Formula, Space group, Case, Functional, Remark, Atomic volume [Å3/atom], expt.
V₂MoTi, Immm, -, r²SCAN+rVV10, -, 14.5, -
Ca₂SbI, R3̄m, -, PET-OMAD-S (machine-learned potential), -, 33.3, -
Ni₂PdPt₃Sb₆, R3̄, -, r²SCAN+rVV10, -, 19.4, -
In₂Al₅Sb₄As₃, R3m, at 2 GPa, GGA-PBEsol, -, 27.0, -
Sr₂OTe, P4/nmm, -, TM, -, 26.9, -
BaLu₂ZnSe₅, I4/mcm, -, HSE06 hybrid DFT, -, 24.7, -
Na2H2ClF3, Pm, -, MACE-MPA-0 (machine-learned potential), -, 15.3, -
SrHfO₃, Cmcm, -, HSE06 hybrid DFT, -, 13.5, -
ordered Cd₀.₅Hg₀.₅Se₀.₂₅Te₀.₇₅, R3m, -, HSE06 hybrid DFT, -, 33.8, -
Ga₂Al₄N₃As₃, Cm, -, HSE06 hybrid DFT, -, 16.0, -
K₃Tl₂InI₆, Cm, -, BEEF-vdW, -, 47.9, -
ZnIn₂Se₄, P4̄2m, +1% biaxial strain in the (001) plane, r2SCAN meta-GGA, -, 27.6, unstrained ZnIn2Se4 (I-4): volume 26.60 Å³/atom (diffraction)
beta-Bi₂Ti₄O₁₁, -, +1% uniaxial strain along [010], PET-OMAD-S (machine-learned potential), -, 12.1, unstrained Bi2Ti4O11 (C2/m): volume 12.24 Å³/atom (diffraction)
CaZn₂PCl₃, Pm, -, PET-OMAD-S+D3(BJ) (machine-learned potential), -, 22.8, -
α-Ta, -, -, mBEEF, -, 17.3, volume 18.06 Å³/atom (diffraction)
ZnTiF₆, Fm3̄m, -3% biaxial strain in the (001) plane, PET-MAD-S 1.6 (machine-learned potential), -, 13.9, -
cubic CdF₂, -, -, GGA-PBEsol, -, 13.0, volume 13.03 Å³/atom (diffraction)
ordered Ge₀.₂₅Si₀.₇₅, Pmma, -, SevenNet-l3i5 (machine-learned potential), -, 21.2, -
TiAu₄, I4/m, -0.75% uniaxial strain along [100], r²SCAN-L, -, 17.4, -
MnSi₄, Im3̄m, -, r2SCAN meta-GGA, doubtful, 14.8, -
LiBa₂CuBi₂, P6̄m2, -, PET-MAD-S 1.6+D3(BJ) (machine-learned potential), -, 31.2, -
TiNiGe, Pnma, +0.75% biaxial strain in the (001) plane, PET-OMat-S+D3(BJ) (machine-learned potential), -, 13.6, -
Sc₂AlN₃, Pmmm, -, PET-OMat-S (machine-learned potential), -, 10.6, -
HgBe5S3Se3, P3m1, -, GGA-PBEsol, -, 17.1, -